Crystal  Symmetry  Case  expt.  Functional  Remark  Result
ZnCa$_2$N$_2$  I4/mmm, #139  -  -  PET-MAD-S 1.6 (machine-learned potential)  -  lattice thermal conductivity at room temperature, averaged over x, y and z 10.01 W m⁻¹ K⁻¹; in-plane (⊥ c) lattice thermal conductivity at room temperature 10.02 W m⁻¹ K⁻¹; lattice thermal conductivity in the c direction at room temperature 9.995 W m⁻¹ K⁻¹; average lattice thermal conductivity of the isotopically pure crystal at room temperature 10.51 W m⁻¹ K⁻¹
Al$_2$GaInN$_4$  I$\bar{4}$, #82  -  -  PET-MAD-S 1.6 (machine-learned potential)  -  lattice thermal conductivity at room temperature, averaged over x, y and z 57.91 W m⁻¹ K⁻¹; in-plane (⊥ c) lattice thermal conductivity at room temperature 60.53 W m⁻¹ K⁻¹; lattice thermal conductivity in the c direction at room temperature 52.67 W m⁻¹ K⁻¹; average lattice thermal conductivity of the isotopically pure crystal at room temperature 59.23 W m⁻¹ K⁻¹
B3 AlP  -  -  thermal conductivity = 90 W/(m K) (zincblende, 298 K)  PET-OMAD-S+D3(BJ) (machine-learned potential)  -  lattice thermal conductivity at room temperature, averaged over x, y and z 91.68 W m⁻¹ K⁻¹; average lattice thermal conductivity of the isotopically pure crystal at room temperature 91.68 W m⁻¹ K⁻¹
cubic CdSe  F$\bar{4}$3m, #216  +1.6% equibiaxial strain in (001)  CdSe (hexagonal, P63mc): thermal conductivity = 6.9 W/(m K) (single crystal, along c, undoped); unstrained CdSe (hexagonal, point group 6mm, P63mc): thermal conductivity = 6.2 W/(m K) (single crystal, in the basal plane, 293 K); unstrained CdSe (wurtzite, P63mc): thermal conductivity = 6.2 W/(m K) (single crystal)  PET-MAD-S 1.6 (machine-learned potential)  -  lattice thermal conductivity at room temperature, averaged over x, y and z 9.582 W m⁻¹ K⁻¹; in-plane (⊥ c) lattice thermal conductivity at room temperature 9.666 W m⁻¹ K⁻¹; lattice thermal conductivity in the c direction at room temperature 9.415 W m⁻¹ K⁻¹; average lattice thermal conductivity of the isotopically pure crystal at room temperature 9.852 W m⁻¹ K⁻¹
Al$_2$InPAs$_2$  P3m1, #156  -0.75% [1$\bar{1}$00] uniaxial strain  -  PET-OMat-S (machine-learned potential)  -  lattice thermal conductivity at room temperature, averaged over x, y and z 15.87 W m⁻¹ K⁻¹; in-plane (⊥ c) lattice thermal conductivity at room temperature 18.99 W m⁻¹ K⁻¹; lattice thermal conductivity in the c direction at room temperature 9.635 W m⁻¹ K⁻¹; average lattice thermal conductivity of the isotopically pure crystal at room temperature 15.88 W m⁻¹ K⁻¹
zincblende InP  F$\bar{4}$3m, #216  -  thermal conductivity = 68 W/(m K) (cubic, 300 K)  PET-MAD-S 1.6 (machine-learned potential)  -  lattice thermal conductivity at room temperature, averaged over x, y and z 73.31 W m⁻¹ K⁻¹; average lattice thermal conductivity of the isotopically pure crystal at room temperature 74.02 W m⁻¹ K⁻¹
rocksalt SrSe  Fm$\bar{3}$m, #225  +3% equibiaxial strain in (001)  -  PET-OMat-S (machine-learned potential)  -  lattice thermal conductivity at room temperature, averaged over x, y and z 7.240 W m⁻¹ K⁻¹; in-plane (⊥ c) lattice thermal conductivity at room temperature 5.937 W m⁻¹ K⁻¹; lattice thermal conductivity in the c direction at room temperature 9.844 W m⁻¹ K⁻¹; average lattice thermal conductivity of the isotopically pure crystal at room temperature 7.480 W m⁻¹ K⁻¹
MgZnO2  R-3m  -1.5% biaxial strain in the (11-20) plane  -  DFT-PBEsol  doubtful  lattice thermal conductivity at room temperature, averaged over x, y and z 12.44 W m⁻¹ K⁻¹; lattice thermal conductivity in the c direction at room temperature 10.44 W m⁻¹ K⁻¹; average lattice thermal conductivity of the isotopically pure crystal at room temperature 12.81 W m⁻¹ K⁻¹
zinc-blende GaAs  F-43m  +1.5% uniaxial strain along [001]  unstrained GaAs (F-43m): thermal conductivity = 45 W/(m K) (300 K), thermal conductivity = 46 W/(m K) (typical value)  DFT-PBEsol  -  lattice thermal conductivity at room temperature, averaged over x, y and z 35.89 W m⁻¹ K⁻¹; in-plane (⊥ c) lattice thermal conductivity at room temperature 35.44 W m⁻¹ K⁻¹; lattice thermal conductivity in the c direction at room temperature 36.78 W m⁻¹ K⁻¹; average lattice thermal conductivity of the isotopically pure crystal at room temperature 36.61 W m⁻¹ K⁻¹
ZrLi$_2$N$_2$  P$\bar{3}$m1, #164  -  -  PET-OMat-S (machine-learned potential)  -  lattice thermal conductivity at room temperature, averaged over x, y and z 9.910 W m⁻¹ K⁻¹; in-plane (⊥ c) lattice thermal conductivity at room temperature 11.95 W m⁻¹ K⁻¹; lattice thermal conductivity in the c direction at room temperature 5.838 W m⁻¹ K⁻¹; average lattice thermal conductivity of the isotopically pure crystal at room temperature 10.13 W m⁻¹ K⁻¹
BeTe  F-43m  at 1.5 GPa  -  DFT-PBEsol  -  lattice thermal conductivity at room temperature, averaged over x, y and z 93.34 W m⁻¹ K⁻¹; average lattice thermal conductivity of the isotopically pure crystal at room temperature 186.8 W m⁻¹ K⁻¹
LiZnP  F-43m  at 12 GPa  -  PET-OMat-S (machine-learned potential)  -  lattice thermal conductivity at room temperature, averaged over x, y and z 28.54 W m⁻¹ K⁻¹; average lattice thermal conductivity of the isotopically pure crystal at room temperature 30.17 W m⁻¹ K⁻¹
AlGaInP$_3$  P3m1, #156  +2.4% [0001] uniaxial strain  -  PET-OMAD-S+D3(BJ) (machine-learned potential)  -  lattice thermal conductivity at room temperature, averaged over x, y and z 31.27 W m⁻¹ K⁻¹; in-plane (⊥ c) lattice thermal conductivity at room temperature 35.41 W m⁻¹ K⁻¹; lattice thermal conductivity in the c direction at room temperature 23.01 W m⁻¹ K⁻¹; average lattice thermal conductivity of the isotopically pure crystal at room temperature 31.78 W m⁻¹ K⁻¹
Al$_2$MgO$_4$ spinel  -  -  thermal conductivity = 15 W/(m K) (ceramic)  PET-MAD-S 1.6 (machine-learned potential)  -  lattice thermal conductivity at room temperature, averaged over x, y and z 33.24 W m⁻¹ K⁻¹; average lattice thermal conductivity of the isotopically pure crystal at room temperature 33.71 W m⁻¹ K⁻¹
SrNaAs  P$\bar{6}$2m, #189  -  -  PET-MAD-S 1.6 (machine-learned potential)  -  lattice thermal conductivity at room temperature, averaged over x, y and z 2.305 W m⁻¹ K⁻¹; in-plane (⊥ c) lattice thermal conductivity at room temperature 1.996 W m⁻¹ K⁻¹; lattice thermal conductivity in the c direction at room temperature 2.922 W m⁻¹ K⁻¹; average lattice thermal conductivity of the isotopically pure crystal at room temperature 2.308 W m⁻¹ K⁻¹
cubic perovskite MgCsF$_3$  -  -  -  PET-MAD-S 1.6+D3(BJ) (machine-learned potential)  -  lattice thermal conductivity at room temperature, averaged over x, y and z 4.443 W m⁻¹ K⁻¹; average lattice thermal conductivity of the isotopically pure crystal at room temperature 4.465 W m⁻¹ K⁻¹